DFT results

Na6MnO4 (space group #186); PET-OMat-S (machine-learned potential); arithmetic mean of the Voigt and Reuss shear moduli: 20.47 GPa; Young's modulus E in the Hill approximation: 53.94 GPa; elastic stiffness constant C11: 77.12 GPa; elastic stiffness constant C12: 40.73 GPa; elastic stiffness constant C13: 32.89 GPa; elastic stiffness constant C33: 77.24 GPa
HfTi3O8 (space group P2), +2% uniaxial strain along [001]; DFT-PBEsol; lattice parameter a: 4.596 Å; lattice parameter b: 5.533 Å; c-axis length: 5.060 Å; mass density: 5.810 g cm⁻³; average nearest-neighbor distance: 1.897 Å; min. O–1NN distance: 1.864 Å
HfZr2N3 (space group P-6m2), -0.5% biaxial strain in the (0001) plane; DFT-PBEsol; strain perpendicular to the (0001) plane: 0.244 %
karrooite (MgTi2O5) (space group #63), under +6.75% shear between [010] and [001]; DFT-PBEsol; E_strain: 12.79 meV per atom; shear stress τ: 5.356 GPa
NbN (space group #225); DFT-PBE; cell volume per atom: 10.7 Å³/atom [lab value: volume = 10.47 Å³/atom (diffraction)]
MoTiN2 (space group P4/mmm); DFT (LDA); E_form: -1.36 eV/atom
RuRhCo6 (space group Pmm2); DFT-PBEsol; d_max from Ru to its first coordination shell: 2.555 Å
YReOs2Si2 (space group #65), at a pressure of 4.5 GPa; DFT-PBE; mean density of states in a window of roughly ±0.2 eV centred on EF: 0.698 states/eV per atom
NiAs-type NiBi, ε_biax = -1.6% in the (11-20) plane; DFT-PBEsol; strain perpendicular to the (11-20) plane: 1.753 %
ThCr2Si2-type PrCo2Si2, ε_biax = -0.8% in the (001) plane; DFT-PBE (remark: doubtful: the reference from which the result counts may be unsound); E_strain: -2.450 meV per atom
WMoN2 (space group Imm2), +1% uniaxial strain along [100], other dimensions held; DFT-PBEsol (remark: doubtful: the average over energy may be far from the value at the Fermi level itself, and can even change the other way); mean density of states in a window of roughly ±0.2 eV centred on EF: 0.424 states/eV per atom
SnMoS4 (space group P-6m2); vdW-DF-C09 (remark: doubtful: the gap is so narrow that the bands may be crossed or inverted); calculated band gap: 0.02 eV
WSiAs (space group #129); DFT-PBE; calculated band gap: 0.00 eV
Pb2CuTeO6 (space group #225); DFT-PBEsol; E_form: -0.98 eV/atom
AgAuSe (space group #63); MS2 (remark: doubtful: it includes the strain energy of another functional's geometry); E_form: 0.12 eV/atom
Mn2Bi3Sb3O14 (space group #166); PBE+U; calculated band gap on the k-point mesh, which may exceed the true gap (0 if below 0.1 eV): 1.62 eV
MgV2O4 (space group #74), under +3% shear between [100] and [001]; DFT-PBE; mean density of states in a window of roughly ±0.4 eV centred on EF: 0.426 states/eV per atom; spin polarization around the Fermi energy: 92.40 %; largest local magnetic moment (spin contribution): 2.034 μB; E_strain: 2.491 meV per atom; shear stress τ: 2.474 GPa [lab value: unstrained MgV2O4 (tetragonally distorted spinel, I-4m2): ordered moment = 0.47 μB (for V, neutron diffraction)]
stishovite (SiO2) (space group #136); B3LYP; calculated band gap: 7.46 eV [lab value: optical gap = 8.75 eV (single crystal, 290 K, optical absorption threshold)]
HfGeSi4N8 (space group #160); PET-MAD-S 1.6 (machine-learned potential); lowest zone-center optical phonon frequency (negative if imaginary): 128.4 cm^-1
Li3Ag3I5Br (space group #156); DFT (LDA); E_form: -1.04 eV/atom
In2GaAs3 (space group #156); PET-MAD-S 1.6 (machine-learned potential); arithmetic mean of the Voigt and Reuss shear moduli: 28.85 GPa; Young's modulus E in the Hill approximation: 74.14 GPa; elastic stiffness constant C11: 99.41 GPa; elastic stiffness constant C12: 38.22 GPa; elastic stiffness constant C13: 31.73 GPa; elastic stiffness constant C33: 114.7 GPa
MgZnO2 (space group #156), P3m1 ordering, 33% unlike pairs; DFT (LDA) (remark: doubtful: it includes the strain energy of another functional's geometry); E − E(P3m1 order, 17% unlike pairs): -3.610 meV per atom
VZr (space group #221); DFT-PBE (remark: not the ground state); cell volume per atom: 18.7 Å³/atom
CdSn3O4 (space group #99); DFT (LDA) (remark: doubtful); directionally averaged hole effective mass (harmonic mean): 0.903 m_e
Co3Ag (space group P-6m2); DFT-r2SCAN; magnetic moment per atom: 1.33 μ_B/atom
HgZn3S2Te2 (space group P3m1), -1.5% biaxial strain in the (0001) plane; PET-OMAD-S (machine-learned potential); E_strain: 3.294 meV per atom; average in-plane stress (tensile positive): -1.452 GPa
ZrGeO4 (space group #113); DFT-PBEsol; calculated band gap: 2.51 eV
LiAuF6 (space group #148), ε_biax = -1.6% in the (0001) plane; DFT-PBEsol (remark: without LO-TO splitting); highest phonon wavenumber at q = 0 (without LO–TO splitting): 618 cm^-1
GdScTe2 (space group #166), uniaxial [1-100] strain of +0.8%; DFT-PBEsol; magnetic moment per atom: 1.69 μ_B/atom
CsCaH3 (space group Pm-3m), +2% biaxial strain in the (111) plane, other dimensions held; DFT (LDA); electron band mass: 0.43 m_e
Pb5SnS4Se2 (space group P1); DFT-r2SCAN (remark: doubtful: the gap is so narrow that the bands may be inverted); directionally averaged hole effective mass (harmonic mean): 0.110 m_e
TaNbSiGe (space group #25), at a pressure of 3 GPa; DFT-PBEsol; d_max from Si to its first coordination shell: 3.187 Å; (V − V0)/V0: -1.643 %